DFT results

| crystal | space group | system | theory | remark | result | measured |
|---|---|---|---|---|---|---|
| YRu2P2 | I4/mmm | - | HSE06 | - | ΔH_f -1.27 eV atom⁻¹ | - |
| 1T-PtS2 | P-3m1 | +1.5% biaxial strain in the (10-10) plane | GFN1-xTB (tight binding) | without LO-TO splitting | maximum zone-center phonon frequency (no LO-TO splitting) 450 cm⁻¹ | PtS2 (P-3m1): highest zone-centre phonon 343 cm⁻¹ (film, Raman) |
| Ga2Al5N7 | R3m | - | PBEsol | - | zero-frequency electronic refractive index (directional average) 2.229; signed birefringence (n_ε − n_ω) -0.006 | - |
| KAu2 | Imma | - | HSE06 | - | Θ_D (elastic) 138.5 K | - |
| Na2BaSnBr6 | R3 | - | LDA | - | computed direct gap E_g,dir 3.346 eV | - |
| MgZrIrCo | F-43m | +3% biaxial strain in the (110) plane, other dimensions held | HSE12 | - | frequency of the lowest Γ-point optical mode (negative values denote imaginary frequencies) 165.9 cm⁻¹ | - |
| ZnLaCoAl2 | P4/mmm | - | HSE06 | doubtful: it includes the strain energy of another functional's geometry | ΔH_f -0.35 eV atom⁻¹ | - |
| Ni6Cu2C | Fm-3m | - | MS-PBEl | - | cell volume per atom 10.3 Å³ per atom | - |
| ScZr2AgCu2Al3 | Amm2 | - | PBEsol | - | K_0 120 GPa | - |
| IrAl2 | P-62m | - | MACE-MPA-0 (machine-learned potential) | without LO-TO splitting | maximum zone-center phonon frequency (no LO-TO splitting) 399 cm⁻¹ | - |
| HfZr2Cu | P4/mmm | +0.8% biaxial strain in the (001) plane | HSE06 | - | computed band gap E_g 0.00 eV | - |
| Ca2AuNi2 | Immm | - | AM05 | - | cell volume per atom 18.9 Å³ per atom | - |
| CaBi2TiO6 | R3 | - | rev-vdW-DF2+U | doubtful | hole effective mass m_h* harmonically averaged over directions 2.152 m_0 | - |
| MgZnPb2As4 | I-4 | - | PET-OMat-S (machine-learned potential) | - | frequency of the lowest Γ-point optical mode (negative values denote imaginary frequencies) 45.23 cm⁻¹ | - |
| Cd4SSeTe2 | Cm | - | LDA | doubtful: it includes the strain energy of another functional's geometry | ΔH_f -0.42 eV atom⁻¹ | - |
| AgBi3Se6 | P-1 | - | MACE-MPA-0 (machine-learned potential) | - | ΔH_f -0.23 eV atom⁻¹ | - |